tetragonal SRO [No. 140], biaxially strained by +1.5% in the (001) plane by PET-OMat-S (machine-learned potential) -> average volume per atom 12.6 A^3/atom [observed: unstrained SrRuO3 (Pnma): volume = 12.08 Å³/atom (diffraction)]
CHf₂N₂Ti [No. 44] by DFT (r2SCAN) -> longest center-to-vertex distance in the N coordination polyhedron 2.268 angstrom
gallium selenide, sheet by PBEsol+SOC -> E_vac − E_CBM 3.74 eV
GeSb2Te4 [R-3m], -0.75% uniaxial strain along [1-100] by DFT (PBEsol) -> D(E) averaged from about 0.2 eV below to about 0.2 eV above EF 0.327 states/eV per atom, elastic strain energy 0.202 meV/atom, tension-positive uniaxial stress -0.291 GPa
Si₅Sn [No. 156] by DFT (r2SCAN) -> incompressibility 83 GPa
tin(II) bromide [No. 62] by GLLB-SC -> conduction-band effective mass 1.02 m0
GaO₃Sc [No. 160] by DFT (PBEsol) -> ρ_calc 4.670 g/cm^3, average distance from each atom to its closest neighbor 2.025 angstrom, lattice constant a 3.300 angstrom, c-axis lattice parameter 18.40 angstrom, mean distance d_avg of the 6 nearest atoms from the Ga site 2.119 angstrom
Si₄TaW [No. 12], biaxially strained by +1.2% in the (010) plane by DFT (PBE) -> D(E) averaged from about 0.2 eV below to about 0.2 eV above EF 0.258 states/eV per atom, elastic strain energy 4.756 meV/atom, mean biaxial stress (tension positive) 4.435 GPa
pyrite-type palladium diselenide by PW91 -> D(E) averaged from about 0.4 eV below to about 0.4 eV above EF 0.563 states/eV per atom
Cs2MoHgF6 [Fm-3m] by DFT (LDA) -> magnetic moment per atom 0.20 μB/atom
Al₃As₅PSb₃ [No. 156] by hybrid DFT (HSE06) -> calculated energy band gap 0.00 eV
Al₂BiLaO₆ [No. 155] by DFT (LDA) -> ρ_calc 7.864 g/cm^3, average distance from each atom to its closest neighbor 1.993 angstrom, lattice constant a 5.314 angstrom, c-axis lattice parameter 12.89 angstrom, mean distance d_avg of the 3 nearest atoms from the Bi site 2.390 angstrom
B₂NbTa [No. 123] by PET-MAD-S 1.6 (machine-learned potential) -> elastic stiffness constant C44 113.1 GPa, νH 0.248, longitudinal sound velocity vl (polycrystalline) 6.602 km/s, polycrystalline transverse sound velocity 3.821 km/s, Debye characteristic temperature from elastic data 547.1 K
quartz (silica) [No. 152] by DFT (r2SCAN) -> heat of formation -3.06 eV/atom [observed: formation enthalpy = -910.86 kJ/mol (low quartz, 298.15 K, fluorine combustion calorimetry)]
BaFe₂N₂O₈ [No. 1] by PBE+U -> maximum local spin moment 3.720 Bohr magnetons
C₄EuZr [No. 12] by SevenNet-0 (machine-learned potential) (remark: doubtful: it relaxed to a cell whose proportions differ from the given one's by over 8%) -> heat of formation -0.14 eV/atom